DFT results

compound	symmetry	functional	result	observed
BaZnOS (barium zinc oxysulfide)	Cmcm	B3LYP	cell volume per atom 21 A^3/atom	volume = 19.47 Å³/atom (240 K, diffraction)
CsMnBr3	P63/mmc	PBE0	polycrystalline shear modulus G 4.06 GPa; polycrystalline Young's modulus E 10.9 GPa; polycrystalline Poisson's ratio ν 0.349; elastic constant C11 21.6 GPa; elastic constant C12 7.5 GPa; elastic constant C13 4.0 GPa	-
Bi3(TeO6)(BO3)	P63	rev-vdW-DF2	theoretical direct band gap 2.83 eV	-
Sr2CuO2Cl2 (strontium copper oxychloride)	I4/mmm	BLYP	spin magnetic moment of Cu 0.00 Bohr magnetons	ordered moment = 0.34 μB (for Cu, neutron diffraction)